Simulation summary

β-GaS, under uniaxial strain of +0.75% in the [1-100] direction
functional: PBE+D3(BJ)
mean atomic volume: 21.6 A^3/atom
experiment: unstrained GaS (P63/mmc): volume 21.57 Å³/atom (diffraction)

fcc Ru
functional: DFT (PBE)
mean atomic volume: 13.9 A^3/atom
experiment: Ru (P63/mmc): volume 13.55 Å³/atom (diffraction)

ordered IrGe<sub>0.25</sub>Si<sub>0.75</sub> (#26)
functional: DFT (PBEsol)
mean atomic volume: 14.4 A^3/atom

WNbC (R3m)
functional: DFT (PBEsol)
mean atomic volume: 13.0 A^3/atom

ordered AlP<sub>0.25</sub>As<sub>0.5</sub>Sb<sub>0.25</sub> (#25), under biaxial strain of +1% in the (001) plane
functional: DFT (PBEsol)
mean atomic volume: 23.9 A^3/atom

NbP (#109)
functional: MS2
mean atomic volume: 15.8 A^3/atom

GeBiSbS4 (I-4m2)
functional: DFT (PBE)
mean atomic volume: 24.4 A^3/atom

SnInNi<sub>2</sub> (#225)
functional: PET-OMat-S (machine-learned potential)
mean atomic volume: 15.8 A^3/atom

TlSbI<sub>4</sub> (#65)
functional: revPBE+D3(BJ)
mean atomic volume: 45.5 A^3/atom

InK<sub>3</sub>Cl<sub>6</sub> (#225)
functional: r2SCAN meta-GGA
mean atomic volume: 31.8 A^3/atom
experiment: InK3Cl6 (P21/c): volume 27.65 Å³/atom (295 K, diffraction)

GeSi3O8 (P-4), +1.5% biaxial strain in the (001) plane
functional: PW91
mean atomic volume: 14.9 A^3/atom

rock-salt PbTe, at 1.5 GPa
functional: GFN1-xTB (tight binding)
mean atomic volume: 29.8 A^3/atom
experiment: PbTe (Fm-3m) at ambient pressure: volume 33.36 Å³/atom (120 K, diffraction)